{"compound": "MoCoB", "space_group": "Pnma", "method": "PBE", "formation enthalpy [eV atom⁻¹]": -0.5}
{"compound": "In₅GaSbBi₅", "space_group": "Pmm2", "method": "r2SCAN+D3(BJ)", "remark": "doubtful: it includes the strain energy of another functional's geometry", "formation enthalpy [eV atom⁻¹]": 0.0}
{"compound": "tetragonal strontium titanate", "experimental value": "volume 11.84 Å³/atom (diffraction)", "method": "r2SCAN", "V/N [A^3/atom]": 12}
{"compound": "TiMoN", "space_group": "Cmmm", "method": "PBEsol", "remark": "doubtful: it includes the strain energy of another functional's geometry", "formation enthalpy [eV atom⁻¹]": -1.0}
{"compound": "lanthanum hexaboride", "space_group": "Pm-3m", "experimental value": "Poisson's ratio 0.2, Debye temperature 491 K (single crystal, overall value for both sublattices, single-crystal X-ray diffraction)", "method": "PBEsol", "ν_VRH": 0.201, "polycrystalline P-wave velocity [km/s]": 8.658, "shear sound speed (polycrystalline) [km/s]": 5.295, "Debye temperature from elastic wave velocities [K]": 806.2}
{"compound": "SnFe₂F₆", "space_group": "P4₂/mnm", "method": "PBE+U", "cell parameter a [Å]": 5.081, "cell parameter along the c axis [Å]": 10.35}
{"compound": "InGaS₃", "space_group": "C2/m", "system": "under biaxial strain of +2% in the (100) plane", "method": "PBE", "average electron effective mass [m₀]": 0.11}
{"compound": "ReMn₅Pt₂", "space_group": "P4/mmm", "method": "LDA", "remark": "doubtful: it includes the strain energy of another functional's geometry", "formation enthalpy [eV atom⁻¹]": 0.0}
{"compound": "MgZnSSe", "space_group": "P4/mmm", "method": "PBEsol", "V/N [A^3/atom]": 18}
{"compound": "alpha-titanium(III) oxide", "system": "under biaxial strain of +1% in the (10-10) plane", "method": "PBE", "remark": "doubtful", "near-Fermi-level density of states (DOS, window half-width ≈ 0.2 eV) [states/eV per atom]": 0.448}
{"compound": "Ru₅Mo", "space_group": "P-3m1", "system": "in the unit cell of Ru₅Co", "method": "revPBE", "computed band gap Eg [eV]": 0.0}
{"compound": "ordered Sc₀.₈₇₅In₀.₁₂₅N", "space_group": "C2/m", "system": "under biaxial strain of -1% in the (010) plane", "method": "PBE", "V/N [A^3/atom]": 12}
{"compound": "ordered InP₀.₅Sb₀.₅", "space_group": "P-4m2", "system": "in the unit cell of In₂PAs", "method": "r2SCAN", "remark": "without LO-TO splitting", "top zone-centre optical mode [cm^-1]": 330}
{"compound": "InAlPAs", "space_group": "Pmm2", "system": "at 1 GPa", "method": "PBEsol", "V/N [A^3/atom]": 24}
{"compound": "TiW3Co8", "space_group": "P-4m2", "method": "PBE", "near-Fermi-level density of states (DOS, window half-width ≈ 0.4 eV) [states/eV per atom]": 1.541, "spin polarisation of the electronic states near the Fermi level [%]": -9.62, "largest local spin magnetic moment μ_spin [μ_B]": 0.345}
{"compound": "Bi₂Os₂O₇ pyrochlore", "system": "under biaxial strain of -0.75% in the (001) plane", "method": "r2SCAN", "volumetric mass density [g/cm³]": 10.91, "avg. NN distance rNN [Å]": 2.066, "minimum distance from Os to its nearest neighbors [Å]": 1.998, "longest Os–neighbour distance in the first coordination sphere [Å]": 2.003, "out-of-plane strain normal to (001) [%]": 0.709}
{"compound": "HfRuN₂", "space_group": "P-6m2", "method": "PW91", "remark": "doubtful", "mean Fermi velocity ⟨vF⟩ [10⁵ m/s]": 2.691}
{"compound": "ordered SnS₀.₅Se₀.₅", "space_group": "Cm", "method": "rev-vdW-DF2", "volumetric mass density [g/cm³]": 5.554, "avg. NN distance rNN [Å]": 2.696, "cell parameter a [Å]": 8.767, "unit cell dimension b [Å]": 8.241, "cell parameter along the c axis [Å]": 11.54, "conventional unit cell angle β [degrees]": 90.13}
{"compound": "Pt₅PdGe₂Si", "space_group": "Amm2", "system": "uniaxial strain ∥ [010]: +1.5%", "method": "PBEsol", "V/N [A^3/atom]": 15}
{"compound": "ordered Sn₀.₂₅Ge₀.₇₅Se", "space_group": "Pm", "system": "under uniaxial strain of +2% in the [100] direction, other dimensions fixed", "method": "r2SCAN", "remark": "doubtful", "reciprocal of the direction-averaged inverse hole effective mass [m₀]": 0.414}
{"compound": "Ca₄Al₂Mn₂O₁₁", "space_group": "P4/mmm", "method": "PBE", "remark": "not the ground state", "computed band gap Eg [eV]": 0.0}
{"compound": "Cd₂SnSiO₆", "space_group": "Fm-3m", "method": "r2SCAN", "remark": "doubtful: it includes the strain energy of another functional's geometry", "formation enthalpy [eV atom⁻¹]": -1.7}
{"compound": "HfS3", "system": "sheet", "method": "LDA", "electron affinity (EA) [eV]": 5.1}
{"compound": "perovskite cesium cadmium fluoride", "system": "under biaxial strain of -1% in the (001) plane", "method": "r2SCAN", "remark": "doubtful", "reciprocal of the direction-averaged inverse hole effective mass [m₀]": 1.044}
{"compound": "Fe₃Ni₂", "space_group": "C2/m", "method": "PBE", "cell parameter a [Å]": 11.70, "unit cell dimension b [Å]": 4.024, "cell parameter along the c axis [Å]": 2.467, "volumetric mass density [g/cm³]": 8.239, "avg. NN distance rNN [Å]": 2.437, "conventional unit cell angle β [degrees]": 98.59}
{"compound": "Pt₄Ge₃", "space_group": "C2/m", "method": "PBE", "near-Fermi-level density of states (DOS, window half-width ≈ 0.2 eV) [states/eV per atom]": 0.389}
{"compound": "CrWN2", "space_group": "R-3m", "method": "PBEsol", "remark": "not the ground state", "formation enthalpy [eV atom⁻¹]": -0.3}
{"compound": "ordered Sc₀.₇₅Ga₀.₂₅N", "space_group": "C2/c", "method": "PBEsol", "total energy with respect to the Pmmm-ordered phase [meV atom⁻¹]": 2.931}
{"compound": "ScIn₃Ga₂N₆", "space_group": "Cm", "method": "PET-OMat-S (machine-learned potential)", "G_VRH [GPa]": 62.23, "Young's modulus (Voigt–Reuss–Hill average) [GPa]": 161.3, "ν_VRH": 0.296, "polycrystalline P-wave velocity [km/s]": 6.029, "shear sound speed (polycrystalline) [km/s]": 3.245, "Debye temperature from elastic wave velocities [K]": 443.8}
{"compound": "WC₃O₈", "space_group": "C2", "method": "PBEsol", "cell parameter a [Å]": 5.543, "unit cell dimension b [Å]": 6.024, "cell parameter along the c axis [Å]": 6.669, "volumetric mass density [g/cm³]": 5.189, "avg. NN distance rNN [Å]": 1.436, "conventional unit cell angle β [degrees]": 90.89}
{"compound": "KAlNb₂O₆", "space_group": "I-42m", "method": "PBEsol", "V/N [A^3/atom]": 12}
{"compound": "WTaCo6", "space_group": "P-6m2", "method": "r2SCAN", "near-Fermi-level density of states (DOS, window half-width ≈ 0.2 eV) [states/eV per atom]": 0.394, "spin polarisation of the electronic states near the Fermi level [%]": -36.50, "largest local spin magnetic moment μ_spin [μ_B]": 0.762}